DFT results

| formula | symmetry | system | theory | remark | result | measured |
|---|---|---|---|---|---|---|
| (100) orthorhombic TaNbMo2 surface | Cmm2 | 9.5 Å film | MACE-MPA-0 (machine-learned potential) | - | E_surf 2.97 J m⁻² | - |
| (010) orthorhombic Ba2SrAg surface | Pnma | 16.6 Å film | r²SCAN+rVV10 | - | computed energy gap 0.00 eV | - |
| orthorhombic NbNiTe5 | Cmcm | 2D sheet, 2 layers | HSEsol | - | E_vac − EF 4.95 eV | - |
| palmierite-type Ba3Nb2O8 | - | O-site Br (2-fold site), 1 in 16 | PBEsol | - | cell spin magnetic moment 1 μB; largest atomic spin magnetic moment 0.355 μB | - |
| (110) monoclinic wolframite ScNbO4 surface | - | 11.0 Å film | LDA | - | E_vac − E_VBM 6.97 eV | - |
| orthorhombic CrGaSe3 | Cmc21 | - | r²SCAN+rVV10 | - | electron band mass 0.77 m_0 | - |
| (100) tetragonal AuAg8 surface | I4/mmm | 12.9 Å film | r2SCAN | - | avg. NN distance rNN 2.847 Å; film thickness t from the outermost nuclear positions 11.41 Å; shortest nearest-neighbor distance 2.820 Å | - |
| Heusler MnFe2Si | - | - | PBEsol | - | mean density of states in a window of roughly ±0.4 eV centred on EF 0.820 states/eV per atom; spin polarization around the Fermi energy 84.21 %; largest atomic spin magnetic moment 2.427 μB | - |
| monoclinic RuPS | P21/c | S-site Te, 1 in 12 | LDA | doubtful: it includes the strain energy of another functional's geometry | ΔE_sub 1.97 eV | - |
| TaTe4 | P4/mcc | - | SCAN | - | mean atomic volume 29.6 Å³ per atom | TaTe4 (P4cc): volume = 28.89 Å³/atom (diffraction) |
| rhombohedral LaTi2FeO6 | R3 | neutral Fe vacancy, 40-atom cell | PBEsol | - | mean density of states in a window of roughly ±0.4 eV centred on EF 0.457 states/eV per atom; spin polarization around the Fermi energy -65.58 %; cell spin magnetic moment 10.13 μB; largest atomic spin magnetic moment 3.482 μB | - |
| orthorhombic Co6NiPd | Pmm2 | - | PET-OMat-S (machine-learned potential) | - | mixing energy relative to Co3Ni and Co3Pd in the P-6m2 structure -0.394 meV per atom | - |
| tetragonal La2Zn2AsSbO2 | P4mm | Zn-site Ga, 12.5% Ga | HSE06 | - | computed E_LUMO − E_HOMO 0.000 eV | - |
| rhombohedral LiIr2AgO6 | R3 | - | r2SCAN | - | mean density of states in a window of roughly ±0.4 eV centred on EF 0.643 states/eV per atom | - |
| Hf4NiPd7Sn4 | P-43m | - | r²SCAN+rVV10 | - | formation energy -0.70 eV per atom | - |
| Sc2CF2 | R-3m | sheet, 1 layer | r²SCAN+D3(BJ) | - | E_vac − E_VBM 5.06 eV | - |